{"compound": "rhombohedral BaBiO3", "system": "substitutional Se impurity at the Bi site (Se_Bi) (site 2 of 2), site fraction 1/6", "method": "r²SCAN", "computed widest gap near the Fermi level [eV]": 0.748, "computed gap between filled and empty levels [eV]": 0.000}
{"compound": "fergusonite LuTaO4", "space_group": "C2/c", "system": "substitutional Mn impurity at the Lu site (Mn_Lu), site fraction 1/4", "method": "revPBE0", "computed widest gap near the Fermi level [eV]": 3.679, "computed gap between filled and empty levels [eV]": 3.679, "net spin moment of the cell [μB]": 4, "largest spin moment on one atom [μB]": 3.523}
{"compound": "LiNbO3-type ZnTiO3", "space_group": "R3c", "method": "WC", "computed widest gap near the Fermi level [eV]": 2.848, "computed gap between filled and empty levels [eV]": 2.848, "experiment": "ZnTiO3 (R-3): band gap = 3.06 eV"}
{"compound": "Cd2SeTe", "space_group": "I-42d", "method": "HSE06", "computed widest gap near the Fermi level [eV]": 1.417, "computed gap between filled and empty levels [eV]": 1.417}
{"compound": "chalcopyrite AgInS2", "system": "substitutional Ti impurity at the In site (Ti_In), site fraction 1/10", "method": "MS2", "computed widest gap near the Fermi level [eV]": 0.776, "computed gap between filled and empty levels [eV]": 0.049, "experiment": "undoped AgInS2 (chalcopyrite, I-42d): band gap = 1.9 eV (298 K, low-temperature form)"}
{"compound": "HfPt2Se3Te3", "space_group": "Cm", "system": "substitutional S impurity at the Te site (S_Te) (site 3 of 3), site fraction 1/12", "method": "B3PW91", "remark": "doubtful: the cells may differ in a second way, such as a distortion that only some of them made, so their differences needn't come from the stated change", "computed widest gap near the Fermi level [eV]": 0.913, "computed gap between filled and empty levels [eV]": 0.913}
{"compound": "Cu3N", "space_group": "Pm-3m", "method": "HSEsol", "computed widest gap near the Fermi level [eV]": 0.814, "computed gap between filled and empty levels [eV]": 0.814, "experiment": "band gap = 1.75 eV"}
{"compound": "Ba4GaTaO8", "space_group": "Cmmm", "system": "Rb substituting for Ba (site 1 of 2), 12.5% Rb", "method": "PBEsol", "computed widest gap near the Fermi level [eV]": 3.572, "computed gap between filled and empty levels [eV]": 0.000}
{"compound": "CsIrS2", "space_group": "P6_3/mmc", "system": "substitutional As impurity at the S site (As_S), site fraction 1/16", "method": "r2SCANh", "remark": "doubtful: the cells may be in different spin or electronic states, so their differences needn't come from the stated change", "computed widest gap near the Fermi level [eV]": 1.227, "computed gap between filled and empty levels [eV]": 0.000, "net spin moment of the cell [μB]": 0.500, "largest spin moment on one atom [μB]": 0.087}
{"compound": "MgTiNb2O8", "space_group": "C2", "method": "vdW-DF3-opt2", "computed widest gap near the Fermi level [eV]": 2.583, "computed gap between filled and empty levels [eV]": 2.583}
{"compound": "RbPS3", "space_group": "Immm", "system": "substitutional Sn impurity at the P site (Sn_P), site fraction 1/8", "method": "HSE06", "computed widest gap near the Fermi level [eV]": 2.338, "largest spin moment on one atom [μB]": 0.199}
{"compound": "InNbO3", "system": "neutral vacancy on the In sublattice (V_In) in a sheet, simulation box of 30 atoms", "method": "HISS", "remark": "doubtful", "computed widest gap near the Fermi level [eV]": 2.100}
{"compound": "RbKCuAs", "space_group": "P21/m", "system": "Cs substituting for Rb, 1 in 8", "method": "HSE06", "computed widest gap near the Fermi level [eV]": 1.743, "computed gap between filled and empty levels [eV]": 1.743}
{"compound": "Mg2CdHgTe4", "space_group": "I-4", "system": "substitutional Bi impurity at the Te site (Bi_Te), site fraction 1/16", "method": "PBEsol", "remark": "doubtful", "computed widest gap near the Fermi level [eV]": 0.655}
{"compound": "Li2MnF5", "space_group": "C2/c", "system": "neutral vacancy on the F sublattice (V_F) (next to 2 Li and 2 Mn), simulation box of 32 atoms", "method": "r2SCAN+rVV10", "computed widest gap near the Fermi level [eV]": 1.517, "computed gap between filled and empty levels [eV]": 0.000}
{"compound": "In3Ga2Al3As8", "space_group": "P222", "system": "Cd substituting for In (site 2 of 3), 1 in 6", "method": "HSE06", "computed widest gap near the Fermi level [eV]": 0.990, "computed gap between filled and empty levels [eV]": 0.000, "largest spin moment on one atom [μB]": 0.110}
{"compound": "SrCaU2O8", "space_group": "P2/m", "system": "neutral vacancy on the O sublattice (V_O) (site 3 of 4), simulation box of 24 atoms", "method": "B3PW91", "remark": "doubtful", "computed widest gap near the Fermi level [eV]": 1.510, "computed gap between filled and empty levels [eV]": 1.510}
{"compound": "stibnite Sb2S3", "method": "optB86b-vdW", "computed widest gap near the Fermi level [eV]": 1.276, "computed gap between filled and empty levels [eV]": 1.276, "experiment": "band gap = 1.78 eV (direct)"}
{"compound": "LuVO4", "space_group": "C2/c", "system": "In substituting for V, 1 in 4", "method": "RS-DDH", "computed widest gap near the Fermi level [eV]": 2.370, "computed gap between filled and empty levels [eV]": 2.370, "net spin moment of the cell [μB]": 2, "largest spin moment on one atom [μB]": 0.715, "experiment": "undoped LuVO4 (I41/amd): band gap = 3.79 eV (normal-incidence reflectance maximum)"}
{"compound": "HfSn2SiO8", "space_group": "Immm", "method": "r²SCAN", "computed widest gap near the Fermi level [eV]": 2.869, "computed gap between filled and empty levels [eV]": 2.869}
{"compound": "KAs2", "space_group": "C2/m", "system": "substitutional Ba impurity at the K site (Ba_K), site fraction 1/12", "method": "rSCAN", "computed widest gap near the Fermi level [eV]": 0.414, "computed gap between filled and empty levels [eV]": 0.000}
{"compound": "rutile GeO2", "space_group": "P4_2/mnm", "system": "substitutional Ta impurity at the Ge site (Ta_Ge), site fraction 1/8", "method": "HSE06", "computed widest gap near the Fermi level [eV]": 3.006, "net spin moment of the cell [μB]": 1, "experiment": "undoped GeO2 (rutile, P42/mnm): band gap = 4.68 eV (10 K, optical absorption)"}
{"compound": "Ba4B2N4O", "space_group": "Cmce", "system": "substitutional Sr impurity at the Ba site (Sr_Ba) (10-fold site), site fraction 1/16", "method": "r2SCAN+SOC", "computed widest gap near the Fermi level [eV]": 3.231, "computed gap between filled and empty levels [eV]": 3.231}
{"compound": "In2GaAlS6", "space_group": "C2/c", "system": "substitutional Tl impurity at the Ga site (Tl_Ga), site fraction 1/4", "method": "HISS+SOC", "computed widest gap near the Fermi level [eV]": 2.824, "computed gap between filled and empty levels [eV]": 2.824}
{"compound": "Al2Se2Te", "space_group": "I4_1md", "system": "substitutional Bi impurity at the Se site (Bi_Se), site fraction 1/16", "method": "HSE06", "computed widest gap near the Fermi level [eV]": 1.859, "computed gap between filled and empty levels [eV]": 0.739, "net spin moment of the cell [μB]": 1, "largest spin moment on one atom [μB]": 0.234}
{"compound": "K2NaFeO3", "space_group": "Cmme", "method": "DD-r2SCANH", "computed widest gap near the Fermi level [eV]": 4.905, "computed gap between filled and empty levels [eV]": 4.905, "largest spin moment on one atom [μB]": 3.930}
{"compound": "Ge7S2SeTe4", "space_group": "Cm", "method": "PBEsol", "computed widest gap near the Fermi level [eV]": 0.308, "computed gap between filled and empty levels [eV]": 0.308}
{"compound": "delafossite CuInO2", "space_group": "R-3m", "system": "substitutional Ag impurity at the In site (Ag_In), site fraction 1/7", "method": "HSE06", "computed widest gap near the Fermi level [eV]": 1.171, "computed gap between filled and empty levels [eV]": 0.521, "net spin moment of the cell [μB]": 2, "largest spin moment on one atom [μB]": 0.536}
{"compound": "Sc3GaO6", "space_group": "Cmc2_1", "system": "substitutional Cd impurity at the Ga site (Cd_Ga), site fraction 1/4", "method": "r2SCAN+D3(BJ)-ATM", "computed widest gap near the Fermi level [eV]": 4.277, "computed gap between filled and empty levels [eV]": 0.000}
{"compound": "cubic MgO2", "system": "substitutional Ni impurity at the Mg site (Ni_Mg), site fraction 1/16", "method": "GW (G0W0@r2SCAN)", "computed widest gap near the Fermi level [eV]": 6.202, "computed gap between filled and empty levels [eV]": 6.202, "experiment": "MgO2 (Pa-3): optical gap = 4.41 eV (nanostructure, UV-Vis absorption)"}
{"compound": "Ga4P3As", "space_group": "P2221", "method": "HSE06", "computed widest gap near the Fermi level [eV]": 2.097, "computed gap between filled and empty levels [eV]": 2.097, "experiment": "GaP0.75As0.25 (alloy, F-43m): band gap = 2.12 eV (300 K, indirect, single-crystal epitaxial film, optical measurement)"}
{"compound": "Ni5O8", "space_group": "C2/m", "system": "neutral vacancy on the Ni sublattice (V_Ni) (site 1 of 3), simulation box of 26 atoms", "method": "PBE0", "remark": "not the ground state", "computed widest gap near the Fermi level [eV]": 1.685, "computed gap between filled and empty levels [eV]": 1.685, "net spin moment of the cell [μB]": 8, "largest spin moment on one atom [μB]": 1.593}